First-principles data

1. ordered Hg0.5Cd0.5Se (space group P3m1), at the lattice parameters of HgZnSe2: PBEsol (remark: without LO-TO splitting) top optical phonon 220 cm-1
2. ordered Sc0.5In0.5N (space group P3m1): WC (remark: doubtful) hole mass (harmonic mean over directions) 0.582 m_e
3. OsPSb (space group Pmn2_1): PBE elastic Debye temperature 405.5 K
4. Na2Te (space group Pnma): SevenNet-l3i5 (machine-learned potential) energy of formation -0.93 eV/atom; vs experiment: Na2Te (cubic, Fm-3m): formation enthalpy -334.7 kJ/mol (298 K)
5. BaHgSe2 (space group R-3m): SevenNet-l3i5 (machine-learned potential) volume 45.7 Å³/atom; vs experiment: BaHgSe2 (Pmc21): volume 30.76 Å³/atom (153 K, diffraction)
6. ordered Si0.25Ge0.75 (space group P-4m2), biaxial ε∥ = -2%, (001) plane: PBEsol computed smallest direct gap 0.633 eV
7. In2BAlN4 (space group I-4): PBE+D4 volume 11.2 Å³/atom
8. CdZrO2Se (space group P4/mmm): LDA energy of formation -1.99 eV/atom
9. IrCoNi2Si4 (space group Pm), biaxial ε∥ = -1.2%, (001) plane: PBEsol longest distance from Si to its first shell of neighbours 2.671 Å, strain normal to the (001) plane 1.223 %
10. NaInCu2O4 (space group Amm2): PBEsol density 5.851 g/cm³, mean distance to the nearest neighbour 1.946 Å, lattice constant a 3.820 Å, lattice constant b 3.150 Å, lattice constant c 15.51 Å, mean distance from the Na site to its 7 nearest neighbours 2.426 Å
11. M'-YTaO4 (space group P2/c), (001) plane strained biaxially by -2.4%, remaining dimensions unchanged: PBE mean electron mass 1.79 m_e
12. WMo2 (space group P-3m1), +1% biaxial strain in the (0001) plane: LDA volume 15.3 Å³/atom
13. BaSr2Ti3O9 (space group P-3m1): PBEsol computed smallest direct gap 2.069 eV
14. ordered In0.25Ga0.75N (space group Pm-3m): PET-OMAD-S (machine-learned potential) volume 10.4 Å³/atom
15. Hf2GeO6 (space group P-3m1), at the lattice parameters of Hf2ZrO6: PBEsol mean electron mass 0.67 m_e
16. ZrSi4GeN8 (space group I-4), biaxial ε∥ = +1.6%, (001) plane: r2SCAN computed smallest direct gap 2.709 eV
17. Pb2Si4CGe5 (space group P3m1), at the lattice parameters of Sn2Si4CGe5: PBEsol density of states within about 0.4 eV of the Fermi level 0.200 states/eV per atom
18. TaAl2 (space group Fm-3m): revPBE density of states within about 0.2 eV of the Fermi level 1.083 states/eV per atom, mean Fermi velocity 3.522 10⁵ m/s
19. GeSi3O8 (space group Cmmm), +3% biaxial strain in the (001) plane: PBEsol hole mass (harmonic mean over directions) 1.361 m_e, mean in-plane stress, positive in tension 11.62 GPa
20. In2NSe (space group R-3m): PET-OMat-S (machine-learned potential) elastic constant C44 36.74 GPa, Poisson's ratio (Hill average) 0.310, longitudinal speed of sound in a polycrystal 4.373 km/s, transverse speed of sound in a polycrystal 2.294 km/s, elastic Debye temperature 287.8 K
21. Co4GaGe3 (space group Pmc21): MS2 (remark: doubtful: it includes the strain energy of another functional's geometry) energy of formation -0.22 eV/atom
22. Ir2Ni6TiSi3 (space group Pm): PBEsol energy of formation -0.58 eV/atom
23. GaAl2PAs2 (space group Cm), -2.25% biaxial strain in the (001) plane: PBE mean electron mass 0.35 m_e
24. RuMoGe2Si2 (space group Amm2): MACE-MPA-0 (machine-learned potential) lowest optical phonon at the zone centre (negative if imaginary) 115.3 cm⁻¹